Simulation summary

[HSE06, as a correction to r2SCAN+rVV10] Ag2BeSiS4 (Pc, no. 7), (010) surface: IP (HSE06, most stable facet) = 6.79 eV, HSE06 electron affinity = 3.20 eV
[HSE06, as a correction to r2SCAN+rVV10] BaSn3S4 (P2_1/m, no. 11), (001) surface: IP (HSE06, most stable facet) = 4.62 eV, HSE06 electron affinity = 3.54 eV
[HSE06, as a correction to r2SCAN+rVV10] alpha-gallium mononitride, (10-10) surface: IP (HSE06, most stable facet) = 6.39 eV, HSE06 electron affinity = 3.15 eV [expt.: electron affinity 4.06 eV ((10-10) face, scanning tunnelling spectroscopy in vacuum); GaN (P63mc): ionisation energy 7.5 eV (p-type; sum of electron affinity and band gap)]
[HSE06, as a correction to r2SCAN+rVV10] SrSnO2 (Pmmn, no. 59), (001) surface: IP (HSE06, most stable facet) = 5.74 eV, HSE06 electron affinity = 3.94 eV
[HSE06, as a correction to r2SCAN+rVV10] cadmium diarsenide (I4_122, no. 98), (110) surface (remark: about 0.7 eV more on a face of like energy): IP (HSE06, most stable facet) = 4.51 eV, HSE06 electron affinity = 3.58 eV
[HSE06, as a correction to r2SCAN+rVV10] Sb8Se3S9 (P-1), (001) surface: IP (HSE06, most stable facet) = 5.52 eV, HSE06 electron affinity = 3.89 eV
[HSE06, as a correction to r2SCAN+rVV10] MgZrN2 (I41/amd), (001) surface: IP (HSE06, most stable facet) = 4.77 eV, HSE06 electron affinity = 3.19 eV
[HSE06, as a correction to r2SCAN+rVV10] 8H-SiC (P63mc), (11-20) surface: IP (HSE06, most stable facet) = 6.51 eV, HSE06 electron affinity = 3.86 eV [expt.: SiC (4H, P63mc): electron affinity 3.1 eV; SiC (cubic, F-43m): ionisation energy 7 eV (photoemission threshold)]
[HSE06, as a correction to r2SCAN+rVV10] Sc3Si6N11 (P4bm, no. 100), (110) surface (remark: a learned potential puts a cut that couldn't be used 0.21 J/m² lower; the crystal distorts in a learned potential): IP (HSE06, most stable facet) = 4.72 eV, HSE06 electron affinity = 1.03 eV
[HSE06, as a correction to r2SCAN+rVV10] Ag2HgGeTe3S (Cm, no. 8), (221) surface (remark: from the mean of two faces 0.4 eV apart; a learned potential puts a cut that couldn't be used 0.06 J/m² lower): IP (HSE06, most stable facet) = 5.54 eV, HSE06 electron affinity = 4.75 eV
[HSE06, as a correction to r2SCAN+rVV10] lithium metagermanate (Cmc2_1, no. 36), (100) surface: IP (HSE06, most stable facet) = 7.34 eV, HSE06 electron affinity = 1.50 eV
[HSE06, as a correction to r2SCAN+rVV10] chalcopyrite AISe (I-42d, no. 122), (110) surface: IP (HSE06, most stable facet) = 5.93 eV, HSE06 electron affinity = 4.93 eV
[HSE06, as a correction to r2SCAN+rVV10] CdZn4S5 (P3m1, no. 156), (11-20) surface: IP (HSE06, most stable facet) = 6.31 eV, HSE06 electron affinity = 3.65 eV
[HSE06, as a correction to r2SCAN] TlLa3O6 (Ia-3, no. 206), (111) surface: IP (HSE06, most stable facet) = 5.89 eV, HSE06 electron affinity = 3.49 eV
[HSE06, as a correction to r2SCAN] CaDy2Te4 (C2/m, no. 12), (201) surface (remark: about 0.4 eV less on a face of like energy; 4f levels left out): IP (HSE06, most stable facet) = 5.65 eV, HSE06 electron affinity = 4.07 eV
[HSE06, as a correction to r2SCAN+rVV10] Sn2O(CN2) (Pccn), (111) surface (remark: about 0.3 eV more on a face of like energy): IP (HSE06, most stable facet) = 4.94 eV, HSE06 electron affinity = 3.23 eV